Calculations on Cu2GeTeS2 (Imm2, orthorhombic) with HSE06 yield a calculated least direct gap of 1.27 eV. Calculations on 2H-GaAgO2 (P63/mmc, hexagonal) with r2SCAN+U+rVV10 yield a calculated least direct gap of 2.34 eV. Experiment gives GaAgO2 (β, cristobalite structure, Pna21) a band gap of 2.18 eV. With HSE06, we obtain for AgHgAsS3 (Cc) a calculated least direct gap of 2.29 eV, a calculated band gap with spin-orbit coupling of 2.12 eV, a density of 5.74 g/cm³ and an energy above competing phases of 2 meV/atom. In experiments on it, the optical gap is 1.9 eV (at an unstated temperature) and the density is 6.11 g/cm³ (laffittite). Calculations on Zn4Te3Se (I-42m, tetragonal) with HSE06 yield a calculated least direct gap of 2.22 eV. Calculations on CdAs2 (I4122, tetragonal) with HSE06+D3 yield a calculated least direct gap of 1.52 eV, a calculated band gap with spin-orbit coupling of 0.93 eV, a density of 6.08 g/cm³ and an energy above competing phases of -7 meV/atom. In the lab, it shows a band gap of 1.0 eV (tetragonal) and a density of 5.88 g/cm³ (tetragonal). With HSE06, we obtain for Na2Sn(OH)6 (P-3) a calculated least direct gap of 5.93 eV. With HSE06, we obtain for AlIn2N3 (Imm2, orthorhombic) a calculated least direct gap of 1.63 eV and a calculated band gap with spin-orbit coupling of 1.63 eV. Calculations on Mo2K2O7 (P-1, triclinic) with HSE06 yield a calculated least direct gap of 4.87 eV.